Computed values

Zr$_{10}$Au$_{3}$Al$_{3}$ intermetallic (Fmm2)
functional: LDA
volume: 19 Å³ per atom

Cu2BeAl (Fm-3m)
functional: r2SCAN
least plasma energy over polarisations: 8.35 eV
share of sunlight that a flat surface absorbs: 31 %
plasmonic quality −ε1/ε2 at 250 nm: 0.58
reflectance at 250 nm: 50 %
transmittance of daylight through a film 10 nm thick: 34 %
contrast of the reflectance between polarisations at 250 nm: 0 points

NbO$_{2}$F (P3m1)
functional: r2SCAN
computed least direct gap: 3.38 eV
experimental value: NbO2F (ReO3 type, Pm-3m): optical gap = 3.1 eV (diffuse reflectance)

ordered SrIn$_{2.5}$Al$_{0.5}$ (P4/mmm)
functional: PBEsol
volume: 26 Å³ per atom

SrGa$_{6}$ intermetallic (P4/mmm)
functional: r2SCAN
density: 5.75 g/cm³
cohesive energy: 2.99 eV/atom
states at Fermi level: 0.297 per eV per atom

cubic Sc3AlCl3 (Pm-3m)
functional: r2SCAN+rVV10
volume: 22 Å³ per atom

thallium calcium oxide Tl$_{4}$CaO$_{3}$ (R$\bar{3}$m)
functional: r2SCAN
mean electron mass: 0.29 electron masses

platinum tin sulfide PtSn$_{3}$S$_{2}$ (R32)
functional: r2SCAN
density: 7.73 g/cm³
energy above competing phases: 268 meV/atom
cohesive energy: 3.82 eV/atom
states at Fermi level: 0.33 per eV per atom

Hf2Se (P-3m1)
functional: r2SCAN
volume: 21 Å³ per atom

HfNiGe (F-43m), temperature: 300
functional: Boltzmann equation in PET-OMat, on a structure that the potential relaxed and DFT didn't
share of the lattice thermal conductivity that is tunnelling between modes at 300 K by the Boltzmann equation in a learned potential: 0.0 %
share of the heat-carrying phonons' scattering that is by four-phonon collisions at 300 K by the Boltzmann equation in a learned potential: 3 %
free path beyond which half of the heat is carried at 300 K by the Boltzmann equation in a learned potential: 120.9 nm

sodium cobalt sulfide Na$_{2}$CoS$_{2}$ (Ibam)
functional: r2SCAN
energy of formation: -1.0 eV per atom

P$_{2}$TeO$_{7}$ (P$\bar{1}$)
functional: r2SCAN+rVV10
net moment: 0.0 μB per atom

Y$_{2}$MgPd$_{2}$ intermetallic (P4/mbm)
functional: PBEsol
density: 6.38 g/cm³
states at Fermi level: 0.75 per eV per atom

cubic TaN
functional: r2SCAN+rVV10
volume: 11 Å³ per atom
experimental value: TaN (P6/mmm): volume = 11.31 Å³/atom (diffraction)

LiMg$_{2}$Au intermetallic (Fm$\bar{3}$m)
functional: r2SCAN
density: 6.02 g/cm³
energy above competing phases: -37 meV/atom
cohesive energy: 2.60 eV/atom
states at Fermi level: 0.31 per eV per atom

BaZnAsP (P4/nmm)
functional: r2SCAN+rVV10, from the optical spectrum
plasma energy of the free electrons: 4.71 eV

cubic antiperovskite Ca$_{3}$SnN
functional: r2SCAN
volume: 23 Å³ per atom

barium palladium antimonide BaPd$_{2}$Sb$_{2}$ (P4/nmm)
functional: r2SCAN
volume: 25 Å³ per atom

Na$_{2}$Ti$_{2}$O$_{4}$(OH)$_{2}$·H$_{2}$O (P2)
functional: r2SCAN+rVV10
energy of formation: -2.2 eV per atom

barium thorium manganese arsenide Ba$_{2}$ThMn$_{2}$As$_{4}$ (C2/m)
functional: HSE06
energy of formation: -1.2 eV per atom

LiTe3 (R-3m), no spin
functional: r2SCAN
density: 5.73 g/cm³
cohesive energy: 2.30 eV/atom
states at Fermi level: 0.748 per eV per atom
experimental value: LiTe3 (trigonal, P-3c1): density = 5.53 g/cm³ (X-ray density)

MgIr$_{4}$ intermetallic (I4/m), wavelength: 633, thickness: 10
functional: PBEsol
least plasma energy over polarisations: 3.10 eV
ratio of the second-greatest to the greatest of the three principal plasma energies: 0.79
reflectance at 633 nm: 68 %
plasmonic quality −ε1/ε2 at 633 nm: 0.10
lightness L*: 86
redness a*: 0.00

Rb2NaTlF6 (Fm-3m)
functional: the Bethe-Salpeter equation (on r2SCAN's bands)
binding energy of the lowest singlet exciton by the Bethe-Salpeter equation: 1.917 eV
height of the first bright exciton above the lowest singlet: 388 meV
total oscillator strength of the first bright exciton: 2.29 per nm³
best-polarised oscillator strength of the first bright exciton: 2.3 per nm³
height of the lowest singlet exciton above the lowest triplet: 1225.2 meV

NaSbSe$_{2}$ (C2/c)
functional: r2SCAN
density: 4.59 g/cm³
energy above competing phases: -57 meV/atom
cohesive energy: 2.93 eV/atom
experimental value: NaSbSe2 (β, NaCl type, high-temperature modification, Fm-3m): density = 4.73 g/cm³ (X-ray density)

As2O3 (Pc)
functional: a fit to the RPA's screening (on r2SCAN's bands)
inverse range of the screening: 1.28 Å⁻¹

sodium niobium oxide Na$_{3}$NbO$_{4}$ (C2/m)
functional: r2SCAN+rVV10
energy of formation: -2.5 eV per atom

Bi2InS4I (C2/m)
functional: r2SCAN+rVV10
net moment: 0.0 μB per atom

tetragonal PrPd2Si2(102) surface (I4/mmm)
functional: r2SCAN
work function: 3.6 eV

rock-salt AgBr (Fm-3m)
functional: r2SCAN
remark: without LO-TO splitting
top optical phonon: 82 cm⁻¹
experimental value: highest zone-centre phonon = 85 cm⁻¹ (25 K, far-infrared reflection)

Cd$_{5}$(BO$_{3}$)$_{3}$F (Cm)
functional: r2SCAN
density: 5.82 g/cm³
energy above competing phases: 1 meV/atom
cohesive energy: 4.77 eV/atom

LuHS (P4/nmm)
functional: r2SCAN+D4
holes' least distance to the next band, among the states near their edge: 0.63 eV
hole mass in the lightest direction: 0.35 mₑ
hole mass in the heaviest direction: 2.26 mₑ
holes' distance to the next band at their edge: 0.72 eV

Cu3TaPdTe4 (P-42m)
functional: r2SCAN
volume: 24 Å³ per atom